DFT results

We ran r2SCAN on the (131) surface plane of Ga2 Ru1 [Fddd, No. 70] and found that its WF is 4.63 eV. When Cl1 Cu3 O8 Se2 Y1 [Pmmn, No. 59] is calculated with r2SCAN+U (remark: the magnetic order is undecided), the net spin moment is 0.20 μB/atom. When LaAs2 (Cc) is measured, the volume is 24.90 Å³/atom (295 K, diffraction). When LaAs2 [P21/c] is calculated with r2SCAN+rVV10, the average volume per atom is 25.1 Å3/atom. When P4 Rb2 Si1 Zn3 [C222, No. 21] is calculated with r2SCAN+rVV10, the net spin moment is 0.00 μB/atom. We ran an optimally tuned hybrid (PBE-based) on neodymium zirconate [Fd3̄m, No. 227] (remark: 4f levels left out) and found that its computed difference between the minimum direct gap and the fundamental gap with the optimally tuned hybrid functional is 0.04 eV, its short-range HFX fraction αSR (tuned) is 25.5 % and its spatial spread of the Wannier orbital on which the hybrid functional is tuned is 1.28 Å². We ran AMSET without the carriers' screening of phonons (r2SCAN's bands fitted to HSE06's, with spin-orbit coupling) on Ag1 In5 Se8 [P4̄2m, No. 111] and found that its μn at 600 K from AMSET is 106 cm² V⁻¹ s⁻¹, its n-type PF_max at 600 K calculated with AMSET is 3.9 μW/(cm K²), its AMSET-predicted Seebeck coefficient α at 600 K for 10¹⁹ cm⁻³ electron doping is -166 μV/K, its ZT at optimal n-type doping (T = 600 K, assumed κL) is 0.20, its electron mobility μe at 600 K along the second-highest-mobility axis (AMSET) is 111 cm² V⁻¹ s⁻¹ and its electron POP scattering rate at 600 K (undoped crystal) is 94.8 per ps. When O3 Rb2 Sn2 [I2₁3, No. 199] is calculated with AMSET without the carriers' screening of phonons (r2SCAN's bands fitted to HSE06's, with spin-orbit coupling), the μn at 900 K from AMSET is 6 cm² V⁻¹ s⁻¹, the n-type PF_max at 900 K calculated with AMSET is 9.8 μW/(cm K²), the AMSET-predicted Seebeck coefficient α at 900 K for 10¹⁹ cm⁻³ electron doping is -441 μV/K, the ZT at optimal n-type doping (T = 900 K, assumed κL) is 0.48, the electron mobility μe at 900 K along the second-highest-mobility axis (AMSET) is 6 cm² V⁻¹ s⁻¹ and the electron POP scattering rate at 900 K (undoped crystal) is 318.9 per ps. We ran r2SCAN on YHf2Co9 [R-3m] and found that its average volume per atom is 13.5 Å3/atom.